Computed values

| formula | space group | case | method | remark | E_vac − E_VBM [eV] | observed |
|---|---|---|---|---|---|---|
| KBH4 (potassium borohydride) | P42/nmc, #137 | (100) surface plane, 4.6 Å film | HISS | - | 8.14 | - |
| BaSn2O3 | Imma | (001) surface, 10.3 Å film | PBEsol | - | 4.22 | - |
| CuBiSeTe | R-3m | sheet, 2 layers | HSE06+D3 | - | 5.44 | - |
| F3InTl (010) | C2/m, #12 | 8.7 Å film | LDA | - | 5.75 | - |
| BCaNPd (100) | P4/nmm, #129 | 9.3 Å film | HSE06 | - | 3.11 | - |
| ScNbO4 | C2/c | (010) surface, 10.5 Å film | r2SCAN+D3(BJ)-ATM | doubtful: the cells may differ in a second way, such as a distortion that only some of them made, so their differences needn't come from the stated change | 6.98 | - |
| F8MgSb2 | - | neutral F vacancy (V(F)) (site 1 of 3) in a sheet, 33-atom cell | PBEsol | - | 4.09 | - |
| InSiTe3 | - | neutral Te vacancy (V(Te)) in a sheet, 30-atom cell | HSE06 | doubtful | 5.58 | - |
| AgF6V (100) | C2/m, #12 | 3.9 Å film | MS1 | - | 7.38 | - |
| F2O2Rb (010) | C2/m, #12 | 8.8 Å film | optB86b-vdW | - | 6.20 | - |
| In2Al2AsSb3 | P3m1 | (11-20) surface, 4.4 Å film | PBEsol | - | 5.30 | - |
| Al2As4Ga3Sb (010) | Cm, #8 | 4.1 Å film | HSE06 | - | 5.72 | - |
| Mg2CdZnS4 | Cm | (010) surface, 8.0 Å film | HSE06 | - | 6.99 | - |
| Ba5SSe4 (100) | Immm, #71 | 9.2 Å film | PBEsol | - | 3.95 | - |
| HgLi2Se4Si (100) | I-42m, #121 | 14.3 Å film | HSE06 | - | 5.56 | - |
| NiF3 (nickel trifluoride) | - | slab cut parallel to the (11-20) plane, about 10 Å thick, with H for the outermost F | HSE06 | - | 8.08 | - |
| B2O9S2 | C2, #5 | isolated sheet, 1 layer | rVV10 | - | 9.53 | - |
| HgMgTe2 (100) | Pmn21, #31 | 11.5 Å film | SCAN+rVV10 | - | 5.48 | - |
| rutile magnesium fluoride (110) | P42/mnm, #136 | 13.1 Å film | r2SCAN+D4 | - | 9.37 | - |
| As4Ga3In2P (010) | Imm2, #44 | 10.2 Å film | HSEsol | - | 5.39 | - |
| Br6MgRbSb (11-20) | P312, #149 | 14.1 Å film | r2SCAN | - | 6.93 | - |
| Zr2S3Se | Pmn21 | sheet, 4 layers | mBEEF | doubtful | 6.69 | ZrS1.5Se0.5 (alloy, P-3m1): ionisation energy = 6.74 eV ((001) face, photoemission threshold) |
| zinc metasilicate ilmenite (11-20) | - | 7.1 Å film | optB88-vdW | - | 7.03 | - |
| AlGaSb2 (100) | Pmn21, #31 | 13.0 Å film | r2SCAN | - | 4.98 | - |